DFT results

[r2SCAN] Sc10Ge3Si3 (P-62m): plasma energy (a) = 1.8 eV, plasma energy (c) = 1.6 eV
[r2SCAN] YPtP (No. 187): plasma energy = 4.2 eV, root mean square Fermi speed = 0.61 ×10⁶ m/s, states of both spins at Fermi level = 0.36 per eV per atom, electron phonon coupling lambda = 0.41, transport electron phonon coupling = 0.44, phonon energy below which half of the transport coupling lies = 15 meV
[r2SCAN] beta-zirconium monosilicide: plasma energy (a) = 3.4 eV, plasma energy (b) = 3.6 eV, plasma energy (c) = 4.0 eV
[r2SCAN] CaZnSi (No. 194): plasma energy (a) = 1.6 eV, plasma energy (c) = 1.2 eV
[r2SCAN] MoSi2-type Ti₂Zn (No. 139): plasma energy = 3.9 eV, root mean square Fermi speed = 0.32 ×10⁶ m/s, states of both spins at Fermi level = 0.92 per eV per atom, electron phonon coupling lambda = 0.61, transport electron phonon coupling = 0.62, phonon energy below which half of the transport coupling lies = 20 meV
[r2SCAN] HfCuSi₂ (No. 129): plasma energy (a) = 4.9 eV, plasma energy (c) = 3.7 eV
[PBEsol+SOC] Ba5Al5Sn (P-6m2): plasma energy (a) = 2.3 eV, plasma energy (c) = 2.3 eV
[r2SCAN] Y₂Pd₄P₃ (No. 119): plasma energy = 2.9 eV, root mean square Fermi speed = 0.49 ×10⁶ m/s, coupling weighted logarithmic mean phonon energy = 9.8 meV, coupling weighted root mean square phonon energy = 16 meV, lambda times mean square phonon energy = 140 meV², phonon energy below which half of lambda lies = 9.4 meV
[r2SCAN] Ca₂PtGe₃ (No. 191): plasma energy = 3.3 eV, root mean square Fermi speed = 0.64 ×10⁶ m/s, states of both spins at Fermi level = 0.23 per eV per atom, electron phonon coupling lambda = 0.29, transport electron phonon coupling = 0.32, phonon energy below which half of the transport coupling lies = 11 meV
[r2SCAN] TaIrGa (No. 189): plasma energy = 3.2 eV, root mean square Fermi speed = 0.42 ×10⁶ m/s, coupling weighted logarithmic mean phonon energy = 15 meV, coupling weighted root mean square phonon energy = 16 meV, lambda times mean square phonon energy = 130 meV², phonon energy below which half of lambda lies = 14 meV
[PBEsol+SOC] LaPt₂Zn₂ (No. 139): plasma energy = 4.7 eV, root mean square Fermi speed = 0.62 ×10⁶ m/s, states of both spins at Fermi level = 0.42 per eV per atom, electron phonon coupling lambda = 0.50, transport electron phonon coupling = 0.48, phonon energy below which half of the transport coupling lies = 6.5 meV
[r2SCAN] γ′-Cu₃Al: plasma energy = 8.2 eV, root mean square Fermi speed = 1.01 ×10⁶ m/s, coupling weighted logarithmic mean phonon energy = 18 meV, coupling weighted root mean square phonon energy = 23 meV, lambda times mean square phonon energy = 140 meV², phonon energy below which half of lambda lies = 18 meV
[PBEsol+SOC] CuAl2-type Ta₂Ni: plasma energy (a) = 3.4 eV, plasma energy (c) = 4.2 eV
[PBEsol+SOC] Hf₂V₃Ir (No. 166): plasma energy = 3.1 eV, root mean square Fermi speed = 0.35 ×10⁶ m/s, states of both spins at Fermi level = 0.50 per eV per atom, electron phonon coupling lambda = 0.21, transport electron phonon coupling = 0.21, phonon energy below which half of the transport coupling lies = 28 meV
[r2SCAN] Hf₂Ni (No. 140): plasma energy = 2.0 eV, root mean square Fermi speed = 0.24 ×10⁶ m/s, coupling weighted logarithmic mean phonon energy = 8.9 meV, coupling weighted root mean square phonon energy = 12 meV, lambda times mean square phonon energy = 54 meV², phonon energy below which half of lambda lies = 10 meV
[PBEsol+SOC] BaZn₂Sn₂ (No. 129): plasma energy = 4.5 eV, root mean square Fermi speed = 0.83 ×10⁶ m/s, states of both spins at Fermi level = 0.28 per eV per atom, electron phonon coupling lambda = 0.43, transport electron phonon coupling = 0.41, phonon energy below which half of the transport coupling lies = 8.8 meV
[r2SCAN] Y₃MgIn₂ (No. 65): plasma energy = 3.0 eV, root mean square Fermi speed = 0.41 ×10⁶ m/s, states of both spins at Fermi level = 0.57 per eV per atom, electron phonon coupling lambda = 0.22, transport electron phonon coupling = 0.27, phonon energy below which half of the transport coupling lies = 12 meV
[PBEsol] NiPt₃ (No. 65): plasma energy (carriers by spin, majority) = 5.2 eV, states at Fermi level (carriers by spin, majority) = 0.39 per eV per atom, electron phonon coupling lambda (carriers by spin, majority) = 0.25, transport electron phonon coupling (carriers by spin, majority) = 0.26, plasma energy (carriers by spin, minority) = 5.3 eV, states at Fermi level (carriers by spin, minority) = 1.29 per eV per atom
[r2SCAN] SrMg₂Pt (No. 63): plasma energy (a) = 4.1 eV, plasma energy (b) = 3.5 eV, plasma energy (c) = 5.1 eV
[r2SCAN] CuAl2-type Zr₂Ni: plasma energy = 3.1 eV, root mean square Fermi speed = 0.25 ×10⁶ m/s, coupling weighted logarithmic mean phonon energy = 12 meV, coupling weighted root mean square phonon energy = 15 meV, lambda times mean square phonon energy = 180 meV², phonon energy below which half of lambda lies = 14 meV
[r2SCAN] Y3RhIn5 (P-62m): plasma energy (a) = 3.2 eV, plasma energy (c) = 2.8 eV
[PBEsol+SOC] Sn5Te6 (R-3m): plasma energy (a) = 3.0 eV, plasma energy (c) = 2.9 eV
[r2SCAN] platinum silicide (No. 63): plasma energy = 4.3 eV, root mean square Fermi speed = 0.67 ×10⁶ m/s, states of both spins at Fermi level = 0.25 per eV per atom, electron phonon coupling lambda = 0.45, transport electron phonon coupling = 0.43, phonon energy below which half of the transport coupling lies = 12 meV; vs lab value: PtSi (Pnma): plasma energy 3.69 eV (film, IR ellipsometry)
[r2SCAN] Ta₄NiP (No. 124): plasma energy = 3.2 eV, root mean square Fermi speed = 0.31 ×10⁶ m/s, coupling weighted logarithmic mean phonon energy = 17 meV, coupling weighted root mean square phonon energy = 21 meV, lambda times mean square phonon energy = 220 meV², phonon energy below which half of lambda lies = 15 meV
[r2SCAN] Cu3Au-type PdCu₃: plasma energy = 7.2 eV, root mean square Fermi speed = 0.80 ×10⁶ m/s, coupling weighted logarithmic mean phonon energy = 16 meV, coupling weighted root mean square phonon energy = 20 meV, lambda times mean square phonon energy = 48 meV², phonon energy below which half of lambda lies = 18 meV
[PBEsol+SOC] La3Mg3Pt2Cu (P-62m): plasma energy = 3.1 eV, root mean square Fermi speed = 0.32 ×10⁶ m/s, states of both spins at Fermi level = 0.79 per eV per atom, electron phonon coupling lambda = 0.48, transport electron phonon coupling = 0.48, phonon energy below which half of the transport coupling lies = 10 meV
[PBEsol+SOC] TiW₃ (No. 225): plasma energy = 7.3 eV, root mean square Fermi speed = 0.62 ×10⁶ m/s, coupling weighted logarithmic mean phonon energy = 19 meV, coupling weighted root mean square phonon energy = 22 meV, lambda times mean square phonon energy = 170 meV², phonon energy below which half of lambda lies = 19 meV
[r2SCAN] Ba₂PdCuP₂ (No. 187): plasma energy (a) = 4.0 eV, plasma energy (c) = 0.18 eV
[r2SCAN] Pt2Al3 (P-3m1): plasma energy (a) = 6.1 eV, plasma energy (c) = 4.3 eV
[PBEsol+SOC] TiP-type HfAs: plasma energy = 2.5 eV, root mean square Fermi speed = 0.44 ×10⁶ m/s, coupling weighted logarithmic mean phonon energy = 13 meV, coupling weighted root mean square phonon energy = 17 meV, lambda times mean square phonon energy = 56 meV², phonon energy below which half of lambda lies = 13 meV
[r2SCAN] Sc₃PtGa₅ (No. 189): plasma energy = 2.6 eV, root mean square Fermi speed = 0.44 ×10⁶ m/s, coupling weighted logarithmic mean phonon energy = 19 meV, coupling weighted root mean square phonon energy = 22 meV, lambda times mean square phonon energy = 81 meV², phonon energy below which half of lambda lies = 22 meV
[PBEsol] Fe6Si2B (P-62m): plasma energy (carriers by spin, majority) = 3.0 eV, states at Fermi level (carriers by spin, majority) = 0.20 per eV per atom, electron phonon coupling lambda (carriers by spin, majority) = 0.24, transport electron phonon coupling (carriers by spin, majority) = 0.26, plasma energy (carriers by spin, minority) = 1.3 eV, states at Fermi level (carriers by spin, minority) = 0.46 per eV per atom